[r2SCAN+rVV10] TlSb3S5(010) slab (space group No. 14): γ_surf = 0.33 J/m^2
[strained cells' levels (r2SCAN, without spin-orbit coupling)] 3R-molybdenum(IV) telluride, temperature: 900, bands: hse06, carriers: holes, doping: 19: DP constant for holes = 3.3 eV
[DFT-PBEsol] Fe3B2 (space group No. 127): average transport spin polarization P (phonon scattering only) = 29 %, maximum spin polarization of the phonon-limited current over all directions = 30 %, absolute value of the average spin polarisation of the phonon-limited current = 29 %, ρ_el-ph (T = 300 K, lowest-resistivity direction) = 34.02 μΩ cm
[DFT-r2SCAN] Na8Sr (space group I4/mmm): ρ(300 K) for 8 nm × 8 nm wire (r2SCAN, SOC-corrected where applicable) = 28.4 μΩ cm, Drude relaxation time at 300 K (r2SCAN, with any spin-orbit correction) = 28.7 fs, r2SCAN Ziman electron-phonon resistivity at 77 K, SOC-corrected where applicable = 1.55 μΩ cm, plasma frequency (r2SCAN, with any SOC correction) = 4.78 eV, r2SCAN phonon-limited temperature coefficient of resistivity α at 300 K with any correction for spin-orbit coupling = 0.344 % per K, ratio of the resistivity along the least conductive direction to that along the most conductive = 1.37
[DFT-r2SCAN] Tc2N(0001) slab (space group No. 194): electron work function = 5.75 eV
[optB88-vdW] AgVOF4 (space group No. 14): magnetization M = 0.00 Bohr magnetons per atom
[DFT-r2SCAN] CrNb3S6(0001) slab (space group No. 182): γ_surf = 0.76 J/m^2
[AMSET without the carriers' screening of phonons (r2SCAN's bands fitted to HSE06's, with spin-orbit coupling)] Be2SnSiSb4 (space group No. 82): ratio of POP to total scattering rate for electrons in the pristine crystal at T = 900 K = 94 %, AMSET peak σS² along the most favourable axis divided by σS² along the least favourable axis at equal n-type doping and 900 K = 3.4, (S²σ)_max along the best-performing axis (n-type, T = 900 K, AMSET) = 52.5 μW/(cm K²), electrical conductivity at an electron concentration of 10¹⁹ cm⁻³ and 900 K (AMSET) = 355 S/cm, AMSET-calculated mobility at 900 K for an electron concentration of 10¹⁹ cm⁻³ = 198 cm² V⁻¹ s⁻¹
[r2SCAN, without spin-orbit coupling, at 300 K] CaTb2S4 (space group No. 122): conduction-band density of states effective mass = 0.62 mₑ, hole DOS mass = 3.00 mₑ
[HSEsol] Ba2OTe (space group No. 129): theoretical band-gap energy = 2.51 eV; vs observed: optical gap = 2.93 eV (for light polarised perpendicular to c, at an unstated temperature, by optical absorption, on a thin flake of a single crystal)
[DFT-r2SCAN] Ca2HgTl (space group No. 38): magnetization M = 0.00 Bohr magnetons per atom
[Meep, on r2SCAN] Ru2FeSi (space group No. 225): wire-grid PER at 193 nm = 23.6 dB, TM transmittance of the wire-grid polarizer at 193 nm = 28 %
[DFT-r2SCAN] Mg2VN3 (space group Cmc21): mass per unit volume = 3.27 g/cm³, decomposition energy (negative if stable) = -116 meV per atom, cohesive energy of the solid = 4.90 eV per atom
[r2SCAN's bands fitted to HSE06's (with spin-orbit coupling)] ZnBeTe2 (space group P-4m2): HSE06+SOC band gap of the bands used = 2.15 eV
[r2SCAN+rVV10] SiSe (silicon monoselenide) (space group No. 14), temperature: 300: c-axis lattice thermal conductivity at 300 K from the Boltzmann transport equation with r2SCAN = 10.03 W/m·K
[Boltzmann equation in the hybrid HSE06] CuPtF6 (space group No. 2), temperature: 300 (remark: without scattering by spins): average κ_L at 300 K (HSE06, BTE) = 2.85 W/m·K, smallest eigenvalue of the HSE06 κ_l tensor at 300 K = 1.95 W/m·K, ratio of the largest to the smallest principal lattice thermal conductivity at 300 K calculated with the HSE06 hybrid functional = 1.85
[DFT-HSE06] Sr7Mo4O19 (space group C2/m): theoretical band-gap energy = 3.55 eV
[DFT-r2SCAN] Ta2O5 (ditantalum pentoxide) (space group No. 59), (010) surface: γ_surf = 0.82 J/m^2
[r2SCAN+rVV10] Ta13W3 (space group No. 38): width of the energy window where the principal components of Re ε differ in sign = 0.00 eV, C* (CIE L*C*h) = 2, L* value = 73, a* value = 1, CIELAB b* = -1, smallest principal plasma frequency ħω_p = 7.33 eV
[r2SCANh] Al4TiO8 (space group No. 12): theoretical band-gap energy = 3.87 eV
[DFT-HSE06] NdMoO4 (space group No. 15): mass per unit volume = 6.42 g/cm³, decomposition energy (negative if stable) = 0 meV per atom
[Boltzmann equation in the hybrid HSE06] Mg2CdTe3 (space group No. 36), temperature: 300: average lattice thermal conductivity at 300 K (HSE06) = 5.2 W/m·K, lattice thermal conductivity along the least conductive direction at 300 K (BTE, HSE06) = 4.72 W/m·K, κ_L,max/κ_L,min at 300 K (HSE06, BTE) = 1.23, HSE06 mean relative line width of the phonon modes at 300 K from the Peierls-Boltzmann equation = 1.20 %, wave-like tunneling fraction of κ_L at 300 K from the Boltzmann transport equation with HSE06 = 1.00 %
[isotropic Eliashberg theory in r2SCAN] Nb4GaB (space group Cmcm), spin-orbit: if heavy: superconducting critical temperature T_c (isotropic Migdal–Eliashberg, r2SCAN, with any spin–orbit coupling correction) = 0.8 K
[Ziman's formula (on r2SCAN's electron-phonon coupling, with PBEsol's spin-orbit correction)] Hf3ZrBN3 (space group No. 160), spin-orbit: if heavy: r2SCAN phonon-limited temperature coefficient of resistivity α at 300 K with any correction for spin-orbit coupling = 0.413 % per K
[DFT-PBEsol] ZnTe (zinc telluride): mass per unit volume = 5.74 g/cm³, decomposition energy (negative if stable) = -293 meV per atom; vs observed: density = 5.72 g/cm³ (zincblende, 300 K)
[r2SCAN+rVV10] Pd2AsSe (space group P-6m2): magnetization M = 0.00 Bohr magnetons per atom
[Boltzmann equation in r2SCAN] CaGe4O9 (space group No. 5): wave-like tunneling fraction of the lattice thermal conductivity at 300 K from the Boltzmann transport equation with r2SCAN = 8.63 %, highest-to-lowest directional ratio of lattice thermal conductivity κ_l at 300 K obtained by solving the BTE with r2SCAN force constants = 2.47, lowest principal lattice thermal conductivity at 300 K from the phonon Boltzmann equation with r2SCAN force constants = 3.13 W/m·K, r2SCAN BTE mode-averaged phonon linewidth normalized by frequency at 300 K = 1.92 %, average κ_L (r2SCAN, 300 K) = 4.75 W/m·K
[a learned potential, quasi-harmonic to first order, on a structure that the potential relaxed and DFT didn't] Nd3Te4 (space group No. 220): coefficient of linear thermal expansion parallel to c at 300 K (machine learning force field) = 14.6 ppm/°C
[DFT-r2SCAN] Ti2WGa (space group No. 225): shear modulus = 66 GPa, modulus of elasticity in tension = 175 GPa
[DFT-r2SCAN] Cu2ZnSiSe2S2 (space group No. 31): B_0 = 78 GPa
[rev-vdW-DF2] CaB2C6 (space group No. 191): volume per atom = 11.4 Å3/atom
[DFT-r2SCAN] InRuO4 (space group No. 14): theoretical band-gap energy = 0.63 eV